formula  space group  theory  atomic volume [Å³/atom]  experimental value
Ru₅CoNi₂  I4/mmm  PBEsol  12.3  -
As₂O₅ (arsenic pentoxide)  C2/c  MACE-MPA-0 (machine-learned potential)  13.0  As2O5 (P212121): volume 12.07 Å³/atom (diffraction)